HoOH (F-43m): calculated and measured properties

Lattice constant a. Calculations give 5.213 Å with DFT (PBEsol). Measurements give 5.276 Å (powder diffraction).